Within LAK, L11 CuPt (on the lattice of RhPt) is found to have a N(E) within ~0.2 eV of E$_F$ of 0.413 states/eV per atom and a mean Fermi velocity ⟨v$_F$⟩ of 7.895 10⁵ m/s.
Within PBEsol0, Hf3SnO8 (space group P4/mmm) is found to have a computed band gap of 3.66 eV.
Mg$_2$PBr (space group P3m1, no. 156) (-1.2% biaxial strain in the (0001) plane) was studied in PBE, where its unit-cell edge length a equals 3.939 Å, its unit-cell parameter c equals 6.836 Å, its ρ equals 2.884 g/cc, its mean nearest-neighbor separation equals 2.571 Å, its shortest P–neighbor distance in the first coordination shell equals 2.519 Å and its longest P–X distance (X = first-shell neighbor) equals 2.618 Å.
Within PBE, Hf2V2Pd4Si7 (space group I4/mmm) is found to have a unit-cell edge length a of 13.09 Å and a unit-cell parameter c of 5.292 Å.
Within PBEsol, a nanosheet of germanium selenide is found to have an ionization energy of 4.27 eV.
Sc$_2$GeHfO$_6$ (space group R$\bar{3}$, no. 148) (at 3 GPa) was studied in PBE0+D3(BJ), where its computed band gap equals 4.54 eV.
CoFe (space group Pm$\bar{3}$m, no. 221) (+1% uniaxial strain along [111]) was studied in EAM (force field), where its volume equals 11.4 Å3/atom. As measured, unstrained CoFe (Pm-3m) has a volume of 11.66 Å³/atom (diffraction).
AlCu (space group P4/mmm, no. 123) (-2% biaxial strain in the (110) plane) was studied in PBEsol, where its volume equals 12.7 Å3/atom. Measurements on unstrained AlCu (C2/m) find a volume of 14.03 Å³/atom (diffraction).